First-principles data

* Ti3SnS8, Sc substituting for Ti in a sheet, 1 in 9: GGA-PBE (remark: doubtful) substitution energy E_sub -0.30 eV
* cubic aluminium nitride (F-43m): GGA-PBE atomic volume 10.7 Å3/atom [experiment: AlN (P63mc): volume = 10.43 Å³/atom (diffraction)]
* (11-20) hexagonal VMoN2 surface (P-6m2), 8.5 Å thin film: GGA-PBE work function 4.29 eV
* niobium(III) nitride, (11-20)-oriented film, approximately 7 Å thick: GGA-PBEsol density of states within about 0.2 eV of the Fermi energy 0.551 states/eV per atom
* (11-20) trigonal ordered CdSe0.5Te0.5 surface (P3m1), 6.6 Å thin film: LDA ionisation energy 5.77 eV
* trigonal NbSiC2 (P3m1), Sb on the Nb site (SbNb) (site 1 of 2), substitution level 1/8: r²SCAN density of states within about 0.4 eV of the Fermi energy 0.329 states/eV per atom
* tetragonal strontium titanium trioxide (I4/mcm), neutral Ti-site vacancy (VTi), supercell size: 40 atoms: GGA-PBE (remark: doubtful: the moment doesn't fit the electron count, so bands are partly filled on this k-mesh) computed maximum gap around the Fermi energy 1.755 eV, computed gap between the highest occupied and lowest unoccupied levels 0.000 eV [experiment: undoped SrTiO3 (perovskite, I4/mcm): band gap = 3.22 eV (single crystal, 8 K, photoluminescence)]
* Al4AsP3O16 (I-4): GGA-PBE (remark: doubtful) hole conductivity effective mass (directional harmonic mean) 6.830 m0
* orthorhombic ordered Si0.125Ge0.875 (Amm2), As on the Ge site (AsGe) (site 2 of 5), substitution level 1/28: r²SCAN computed gap between the highest occupied and lowest unoccupied levels 0.000 eV
* (110) tetragonal Mg2CdZnO4 surface (P4mm), 8.9 Å thin film: HSE06@PBE computed electronic band gap 2.46 eV
* (111) cubic cadmium difluoride surface, 9.5 Å thin film: GGA-PBE E_vac − E_CBM 5.22 eV [experiment: CdF2 (fluorite, Fm-3m): electron affinity = 4 eV (single crystal, photoemission yield)]
* ZrS2, neutral S-on-Zr antisite in a sheet, under -0.75% of biaxial strain in its plane, 36-atom cell, S-rich: LDA (remark: doubtful: it includes the strain energy of another functional's geometry) defect formation enthalpy ΔHf 0.98 eV
* wurtzite GaN (P63mc), (10-10) surface, 5.6 Å film: r2SCAN+rVV10 E_vac − E_CBM 3.88 eV [experiment: electron affinity = 4.06 eV ((10-10) face, scanning tunnelling spectroscopy in vacuum)]
* trigonal ordered MoS1.5Se0.5 (P-3m1), neutral Se-on-S antisite defect (SeS) (site 2 of 3), 36 atoms per supercell, pure elements as reference: PET-OMat-S (machine-learned potential) (remark: doubtful: it includes the strain energy of another functional's geometry) defect formation enthalpy ΔHf 0.41 eV
* BiSbSTe2, P on the Te site (PTe) (next to 2 Bi and 1 Sb) in a sheet, P doping level: 12.5%: LAK (remark: doubtful) work function 5.05 eV
* rhombohedral ordered InAs0.75Sb0.25 (R3m): LDA computed gap between the highest occupied and lowest unoccupied levels 0.000 eV
* trigonal AlB2P3 (P3m1): PET-OMAD-S+D3(BJ) (machine-learned potential) atomic volume 13.8 Å3/atom
* YScInN3 (P3m1), Sn substituting for Sc, 1 in 4: PET-OMat-S (machine-learned potential) substitution energy E_sub 5.00 eV
* monoclinic ordered Si0.5Ge2.5N4 (Pm), neutral N-site vacancy (VN) (site 4 of 8), supercell size: 28 atoms: PBE+D3(BJ) (remark: doubtful) total spin moment per cell 0.270 μ_B, largest single-site spin moment (m_max) 0.093 μ_B
* rhombohedral TiCrCN (R3m), neutral C-site vacancy (VC), 28 atoms per supercell, pure elements as reference: GGA-PBE (remark: not the ground state) defect formation enthalpy ΔHf 0.13 eV
* tetragonal Ba2SbVO6 (P4/mmm), neutral interstitial H atom (H_i), supercell size: 30 atoms: HSE total spin moment per cell 4.999 μ_B, largest single-site spin moment (m_max) 1.519 μ_B
* Hf2TiVO8 (Cm), N substituting for O (next to 1 Hf, 1 Ti and 1 V), 12.5% N: GGA-PBEsol cell parameter a 12.66 Å, unit-cell edge length b 3.898 Å, c-axis lattice parameter 6.549 Å, average bond length at the dopant site (3 nearest neighbors) 1.946 Å, ΔV/V (per-atom volumes) 0.306 %
* disilicon dinitride oxide, (110)-oriented film, about 9 Å thick, with arsenic in place of the outermost nitrogen: HSE06@PBE E_vac − E_CBM 4.45 eV
* AlIn2GaSe4, 2D form: GGA-PBE average nearest-neighbour interatomic distance 2.522 Å, height difference Δz between the highest and lowest atoms 5.167 Å, cell parameter a 7.847 Å, unit-cell edge length b 13.58 Å, mean bond length at the In site for 4-fold coordination 2.679 Å, mean bond length at the Al site for 4-fold coordination 2.512 Å